Simulation summary

permingeatite (Cu₃SbSe₄), (110) biaxial strain, ε = -0.75%
functional: GGA-PBEsol
atomic volume: 22 Å3/atom
experimental value: unstrained Cu3SbSe4 (I-42m): volume = 22.59 Å³/atom (diffraction)

Hg1 Mn1 Zn3 Zr1 (space group R3m)
functional: AM05
DOS within ~0.2 eV of EF: 0.470 states/eV per atom
spin polarization near the Fermi level: -34.31 %
largest on-site spin moment: 2.433 μB

Ge7C (space group Pmm2)
functional: GGA-PBEsol
atomic volume: 20 Å3/atom

ordered Cs₀.₅Li₀.₅O (space group C2/c)
functional: GGA-PBEsol
orientationally averaged effective hole mass (harmonic average): 2.135 m_0

Al1 C4 Li1 N4 (space group P4̄3m)
functional: PET-OMAD-S+D3(BJ) (machine-learned potential)
E_form: 0.1 eV per atom

Be1 N4 Sc2 Si1 (space group I4̄2m)
functional: PET-OMat-S (machine-learned potential)
c44: 35.72 GPa
polycrystalline Poisson's ratio ν (Hill average): 0.384
vL (polycrystal): 7.840 km s⁻¹
speed of sound (shear waves, polycrystal): 3.409 km s⁻¹
Debye temperature from elastic wave velocities: 507.4 K

Ag3 Al1 Ga2 S5 Se1 (space group P1)
functional: HSE
calculated energy band gap: 2.4 eV

Mg3 O6 Sc2 (space group R3m)
functional: HSE
incompressibility: 145 GPa

Al3 Cu1 (space group P6₃/mmc), lattice fixed to that of RhAl₃
functional: GGA-PBEsol
reflectance (589 nm): 87.84 %
refractive index at a wavelength of 589 nm: 1.296
Im(ñ) at 589 nm: 6.113
refractive index at a wavelength of 193 nm: 0.475
Im(ñ) at 193 nm: 2.121

C2 Mg1 N4 Sn1 (space group R3̄m)
functional: PET-OMat-S (machine-learned potential)
incompressibility: 70 GPa

Al5 As3 Se3 (space group Pmm2), at 0.5 gigapascals
functional: GGA-PBEsol
atomic volume: 24 Å3/atom

Al4 Cu1 Ir2 (space group R3̄m)
functional: SCAN
DOS within ~0.2 eV of EF: 0.261 states/eV per atom